First-principles data

pyrite-type magnesium peroxide, substitutional Ta on the Mg site (TaMg), 1-in-8 replacement | DFT-HSE06 | theoretical widest gap near the Fermi level: 3.370 eV | theoretical gap between filled and empty levels: 3.370 eV | net spin moment of the cell: 3 μB | largest spin moment on one atom: 0.689 μB [lab value: MgO2 (Pa-3): optical gap = 4.41 eV (nanostructure, UV-Vis absorption)]
Na2YScSe4 (space group P2/m), S substituting for Se (next to 3 Na, 2 Sc and 1 Y), 12.5% S | DFT-HSE06 | theoretical widest gap near the Fermi level: 2.436 eV | theoretical gap between filled and empty levels: 2.436 eV
cubic Cs3SO4F (space group P-43m), neutral H at an interstitial site (H_i), 36 atoms/cell | DSH | theoretical widest gap near the Fermi level: 7.665 eV | theoretical gap between filled and empty levels: 7.665 eV | net spin moment of the cell: 1 μB
In2Al3N5 (space group R3m), neutral Al vacancy (site 2 of 3), 40-atom cell | HLE16 | theoretical widest gap near the Fermi level: 1.086 eV | theoretical gap between filled and empty levels: 0.104 eV
tetragonal Mg2STe (space group I-42d) | DFT-r2SCAN | theoretical widest gap near the Fermi level: 3.120 eV | theoretical gap between filled and empty levels: 3.120 eV
monoclinic Na2MgZrSe4 (sodium magnesium zirconium selenide) (space group P2/m) | BEEF-vdW | theoretical widest gap near the Fermi level: 0.766 eV | theoretical gap between filled and empty levels: 0.766 eV
double perovskite strontium aluminum niobate, substitutional Be on the Al site (BeAl), 1-in-4 replacement | DFT-HSE06 | theoretical widest gap near the Fermi level: 4.337 eV | theoretical gap between filled and empty levels: 0.000 eV
monoclinic GaAl5N5P (space group Cm), neutral Al vacancy (VAl) (site 2 of 5), 36 atoms/cell | PBEsol+D3 | theoretical widest gap near the Fermi level: 1.358 eV | theoretical gap between filled and empty levels: 0.000 eV
tetragonal BeCdGe2As4 (space group I-4) | DFT (LDA) | theoretical widest gap near the Fermi level: 0.263 eV | theoretical gap between filled and empty levels: 0.263 eV
monoclinic Cd2Al7GeAs8S2 (space group Cm), dopants far apart | HSEsol (remark: doubtful: the moment doesn't fit the electron count, so bands are partly filled on this k-mesh) | theoretical widest gap near the Fermi level: 0.981 eV | theoretical gap between filled and empty levels: 0.000 eV | net spin moment of the cell: 1 μB | largest spin moment on one atom: 0.117 μB
monoclinic ScAg3As2O8 (space group C2/m), substitutional S on the O site (SO) (site 1 of 3), 1-in-16 replacement | DFT (LDA) | theoretical widest gap near the Fermi level: 0.693 eV | theoretical gap between filled and empty levels: 0.693 eV
tetragonal SnSi2Ge3 (space group P-4m2) | DFT-HSE06 | theoretical widest gap near the Fermi level: 0.563 eV | theoretical gap between filled and empty levels: 0.563 eV
Ag3PS4 (space group Pmn21), Ge substituting for Ag (site 1 of 2), 1 in 12 | DFT-HSE06 | theoretical widest gap near the Fermi level: 1.522 eV | theoretical gap between filled and empty levels: 0.000 eV [lab value: undoped Ag3PS4 (Pmn21): band gap = 2.43 eV (powder, diffuse reflectance)]
gamma-yttrium pyrosilicate | SCAN0 | theoretical widest gap near the Fermi level: 7.756 eV | theoretical gap between filled and empty levels: 7.756 eV
trigonal Cd5HgSe4Te2 (space group P3m1), neutral Te vacancy (VTe) (next to 4 Cd), 36 atoms/cell | B3PW91 | theoretical widest gap near the Fermi level: 1.111 eV | theoretical gap between filled and empty levels: 1.111 eV
tetragonal Ba3Sc2Cu2O5S2 (space group I4/mmm), substitutional Pd on the Cu site (PdCu), 1-in-4 replacement | DFT-HSE06 | theoretical widest gap near the Fermi level: 2.654 eV | theoretical gap between filled and empty levels: 0.000 eV [lab value: undoped Ba3Sc2Cu2O5S2 (I4/mmm): band gap = 3.27 eV (powder, diffuse reflectance)]
cubic Ba2ScFeO6 (barium scandium iron oxide) (space group Fm-3m), neutral O self-interstitial (O_i), 40 atoms/cell | DFT-HSE06 (remark: not the ground state) | theoretical widest gap near the Fermi level: 1.637 eV | theoretical gap between filled and empty levels: 1.637 eV | net spin moment of the cell: 12 μB | largest spin moment on one atom: 2.748 μB
Y2SSeH2 (space group P-3m1), neutral Y vacancy, 24-atom cell | DFT-HSE06 (remark: doubtful: the moment doesn't fit the electron count, so bands are partly filled on this k-mesh) | theoretical widest gap near the Fermi level: 1.130 eV | theoretical gap between filled and empty levels: 0.000 eV | net spin moment of the cell: 2.5 μB | largest spin moment on one atom: 0.412 μB
cubic Ca3SbBr3 (space group Pm-3m), neutral Br antisite on the Sb site (BrSb), 28 atoms/cell | DFT (LDA) | theoretical widest gap near the Fermi level: 1.946 eV | theoretical gap between filled and empty levels: 0.000 eV
monoclinic K2Cu4Nb2TeSe7 (space group Cm), dopants far apart | HSEsol | theoretical widest gap near the Fermi level: 2.190 eV | theoretical gap between filled and empty levels: 2.190 eV
RbSbS2 (space group P-1), Se substituting for S (site 3 of 4), 1 in 16 | DFT-HSE06 | theoretical widest gap near the Fermi level: 2.744 eV | theoretical gap between filled and empty levels: 2.744 eV
monoclinic LiFeMoO4Cl (space group P21/m), substitutional Ag on the Fe site (AgFe), 1-in-4 replacement | DFT-HSE06 (remark: doubtful) | theoretical widest gap near the Fermi level: 1.632 eV
tetragonal Al4PAs3 (space group P-4m2) | DFT-HSE06 | theoretical widest gap near the Fermi level: 1.993 eV | theoretical gap between filled and empty levels: 1.993 eV
rhombohedral GST124 (GeSb2Te4) (space group R3m), substitutional Na on the Sb site (NaSb) (site 2 of 2), 1-in-8 replacement | CAM-B3LYP | theoretical widest gap near the Fermi level: 0.728 eV | theoretical gap between filled and empty levels: 0.000 eV